Calculated properties

Task: estimate the DFT-r2SCAN result for Ni5Cu4 (space group I4/mmm).
Answer: mean atomic volume 11 Å3/atom

Task: estimate the r2SCAN+rVV10 result for K3TlPa2Te6 (space group C2/m).
Answer: mean atomic volume 38 Å3/atom

Q: What does r2SCAN+rVV10 give for trigonal ClI7Pu3 (space group P3m1)?
A: The mean atomic volume is 42 Å3/atom.

Q: What does DFT-r2SCAN give for FeNiAu2 (space group P4mm)?
A: The mean atomic volume is 15 Å3/atom.

Q: What does r2SCAN+rVV10 give for rhombohedral CeNa3Sc3Se8 (space group R-3m)?
A: The mean atomic volume is 25 Å3/atom.

Task: estimate the DFT-r2SCAN result for orthorhombic Mn3Zn11 (space group Immm).
Answer: mean atomic volume 15 Å3/atom

Task: estimate the r2SCAN+rVV10 result for triclinic C14H9F3N4O (space group P-1).
Answer: mean atomic volume 10 Å3/atom

Task: estimate the DFT-r2SCAN result for monoclinic GaLi4O6Ta (space group C2).
Answer: mean atomic volume 9 Å3/atom

Task: estimate the r2SCAN+U result for LiAc3V2O9 (space group C2).
Answer: mean atomic volume 12 Å3/atom

Q: What does DFT-r2SCAN give for BaSrMg4 (space group F-43m)?
A: The mean atomic volume is 33 Å3/atom.

Task: estimate the r2SCAN+rVV10 result for monoclinic C3H5ClCu2N4S (space group C2/c).
Answer: mean atomic volume 12 Å3/atom
When C3H5ClCu2N4S (C2/c) is measured, the volume is 12.43 Å³/atom (296 K, diffraction).

Task: estimate the r2SCAN+rVV10 result for trigonal Ge2InSbTe5 (space group P3m1).
Answer: mean atomic volume 30 Å3/atom

Task: estimate the DFT-r2SCAN result for Gd6Co2Ga (space group Immm).
Answer: mean atomic volume 25 Å3/atom
Experimentally, it has a volume of 24.62 Å³/atom (diffraction).

Task: estimate the r2SCAN+rVV10 result for monoclinic Na3CmI6 (space group C2).
Answer: mean atomic volume 38 Å3/atom

Task: estimate the DFT-r2SCAN result for monoclinic CuO12P3Th2 (space group C2/c).
Answer: mean atomic volume 14 Å3/atom
As measured, CuO12P3Th2 (C2/c) has a volume of 13.72 Å³/atom (diffraction).

Q: What does DFT-r2SCAN give for Ir2PdZn8 (space group Immm)?
A: The mean atomic volume is 14 Å3/atom.

Q: What does DFT-r2SCAN give for monoclinic F7HfLu (space group P21)?
A: The mean atomic volume is 15 Å3/atom.

Task: estimate the DFT-r2SCAN result for In2O3 (space group C2/m).
Answer: mean atomic volume 13 Å3/atom
Experiment gives In2O3 (R-3c) a volume of 12.61 Å³/atom (diffraction).

Task: estimate the DFT-r2SCAN result for orthorhombic PdPtRhZr (space group Pmmm).
Answer: mean atomic volume 16 Å3/atom

Task: estimate the r2SCAN+U result for Yb2CuWO6 (space group C2/m).
Answer: mean atomic volume 12 Å3/atom

Q: What does r2SCAN+rVV10 give for trigonal Br6MgNaSc (space group P-31c)?
A: The mean atomic volume is 28 Å3/atom.

Q: What does DFT-r2SCAN give for W3Rh2Ir3 (space group Immm)?
A: The mean atomic volume is 15 Å3/atom.

Task: estimate the DFT-r2SCAN result for tetragonal Fe4Rh3 (space group I4/mmm).
Answer: mean atomic volume 13 Å3/atom

Q: What does DFT-r2SCAN give for tetragonal As8Ni3Zr4 (space group P-4m2)?
A: The mean atomic volume is 17 Å3/atom.